thorium oxyselenide (P4/nmm, #129)
functional: DFT-r2SCAN
lattice constant a: 4.038 Å
lattice constant c: 7.071 Å
measured: a = 4.038, c = 7.019 Å (PbFCl type, X-ray diffraction)

Mn3Si (Fm-3m)
functional: DFT-PBE
lattice constant a: 5.642 Å
measured: a = 5.72 Å (D0_3)

terbium iron garnet (Tb₃Fe₅O₁₂)
functional: HSEsol
lattice constant a: 12.285 Å
measured: a = 12.436 Å (garnet, 298 K)

zinc-blende gallium(III) nitride (F4̄3m, #216)
functional: DFT-HSE06
lattice constant a: 4.498 Å
measured: a = 4.52 Å (β)

α-strontium aluminate
functional: DFT (LDA)
lattice constant a: 5.114 Å
lattice constant b: 8.673 Å
lattice constant c: 8.301 Å
cell angle β: 93.63 degrees
measured: a = 8.447, b = 8.816, c = 5.163 Å (diffraction, on the paper's own axes)

SnCaSiO₅ (C2/c, #15)
functional: HSEsol
lattice constant a: 6.646 Å
lattice constant b: 8.835 Å
lattice constant c: 7.131 Å
cell angle β: 113.52 degrees
measured: a = 6.668 Å (X-ray diffraction, on the paper's own axes)

InTlP₂Se₆ (P1̄, #2)
functional: HSE06+D3
remark: D3 may have made this false
lattice constant a: 6.393 Å
lattice constant b: 7.401 Å
lattice constant c: 12.151 Å
cell angle α: 100.48 degrees
cell angle β: 93.29 degrees
cell angle γ: 114.16 degrees

Heusler GaNbNi₂ (Fm3̄m, #225)
functional: DFT (LDA)
lattice constant a: 5.856 Å
measured: a = 5.958 Å (Cu2MnAl type)

K2Cd(CN)4 (Fd-3m)
functional: HSE06+D3
lattice constant a: 12.782 Å
measured: a = 12.87 Å (H1_1 (spinel type), diffraction)

Hg₂Pt (P4/mmm, #123)
functional: vdW-DF3-opt2
lattice constant a: 4.765 Å
lattice constant c: 2.963 Å
measured: a = 4.687, c = 2.913 Å (diffraction)

CoLaGe₃ (I4mm, #107)
functional: BLYP
lattice constant a: 4.464 Å
lattice constant c: 10.155 Å
measured: a = 4.351, c = 9.872 Å (tetragonal BaNiSn3 type, 300 K, powder X-ray diffraction)

catangasite (P321, #150)
functional: r2SCAN+D3
lattice constant a: 8.068 Å
lattice constant c: 4.967 Å
measured: a = 8.098, c = 4.977 Å (single crystal, 100 K, single-crystal X-ray diffraction)

phenakite-type lithium tetrafluoroberyllate
functional: DFT-HSE06
lattice constant a: 13.343 Å
lattice constant c: 8.916 Å
measured: a = 13.29, c = 8.91 Å (Be2SiO4 type, single crystal, hexagonal cell, single-crystal X-ray diffraction)

Nb₃CuO₈ (P2₁/c, #14)
functional: DFT-PBE
lattice constant a: 7.626 Å
lattice constant b: 5.074 Å
lattice constant c: 15.478 Å
cell angle β: 107.04 degrees
measured: a = 7.536 Å (powder X-ray diffraction, on the paper's own axes)

wurtzite zinc(II) sulfide
functional: DFT-PBE
lattice constant a: 3.845 Å
lattice constant c: 6.304 Å
measured: a = 3.814, c = 6.258 Å (hexagonal)

pentavanadium trisilicide (I4/mcm, #140)
functional: r2SCAN+rVV10
lattice constant a: 9.335 Å
lattice constant c: 4.687 Å
measured: a = 9.431, c = 4.756 Å (tetragonal)

TiAg₂Cs₂S₄ (P4₂/mcm, #132)
functional: r2SCANh
lattice constant a: 6.069 Å
lattice constant c: 13.775 Å
measured: a = 6.024, c = 13.566 Å (153 K, X-ray diffraction)

La₅Si₃ (I4/mcm, #140)
functional: r2SCAN+D4
lattice constant a: 8.015 Å
lattice constant c: 13.951 Å
measured: a = 7.95 Å

alpha-nickel monosulfide
functional: DFT-HSE06
lattice constant a: 3.485 Å
lattice constant c: 5.536 Å
measured: a = 3.439, c = 5.351 Å (α, NiAs type, 298 K)

monoclinic tungstic oxide (P2₁/c, #14)
functional: optB88-vdW
lattice constant a: 7.470 Å
lattice constant b: 7.423 Å
lattice constant c: 10.550 Å
cell angle β: 133.64 degrees
measured: a = 7.297, b = 7.528, c = 7.68 Å (monoclinic, powder, P21/n setting, XRD Rietveld refinement, on the paper's own axes)

rhombohedral Sb2Te3 (R-3m)
functional: vdW-DF2
lattice constant a: 4.514 Å
lattice constant c: 32.722 Å
measured: a = 4.25 Å (hexagonal cell)

FeSi-type manganese monosilicide
functional: BLYP
lattice constant a: 4.587 Å
measured: a = 4.548 Å (B20 (FeSi type))

elpasolite cesium silver bismuth chloride
functional: SCAN
lattice constant a: 10.775 Å
measured: a = 10.751 Å (single crystal, 293 K, single-crystal X-ray diffraction)

Ho₂Ba₃P₄S₁₆ (Pbcn, #60)
functional: AM05
lattice constant a: 19.122 Å
lattice constant b: 10.291 Å
lattice constant c: 12.588 Å
measured: a = 19.088, b = 10.248, c = 12.565 Å (293 K, diffraction, on the paper's own axes)

delafossite cuprous chromite
functional: optB88-vdW
lattice constant a: 2.956 Å
lattice constant c: 17.349 Å
measured: a = 2.971, c = 17.074 Å (powder, 295 K, XRD)

L12 PtFe₃
functional: DFT-PBEsol
lattice constant a: 3.630 Å
measured: a = 3.727 Å (Cu3Au type (L1_2))

antifluorite disodium sulfide
functional: MS2
lattice constant a: 6.481 Å
measured: a = 6.547 Å (diffraction)

Gd₂Ba₃P₄S₁₆ (Pbcn, #60)
functional: BLYP
lattice constant a: 19.990 Å
lattice constant b: 10.698 Å
lattice constant c: 13.176 Å
measured: a = 19.127, b = 10.28, c = 12.648 Å (293 K, diffraction, on the paper's own axes)

Au₂Ho (I4/mmm, #139)
functional: OFR2
lattice constant a: 3.673 Å
lattice constant c: 8.894 Å
measured: a = 3.677, c = 8.94 Å (MoSi2 type)

Y3Sc2Al3O12 (Ia-3d)
functional: vdW-DF-cx
lattice constant a: 12.317 Å
measured: a = 12.324 Å

m-lithium metazirconate
functional: r2SCAN0
lattice constant a: 5.355 Å
lattice constant b: 8.976 Å
lattice constant c: 5.380 Å
cell angle β: 112.29 degrees
measured: a = 5.427, b = 9.031, c = 5.423 Å (powder X-ray diffraction, on the paper's own axes)

D023 HfAl3 (I4/mmm)
functional: DFT-HSE06
lattice constant a: 3.983 Å
lattice constant c: 17.145 Å
measured: a = 3.988, c = 17.14 Å (powder X-ray diffraction)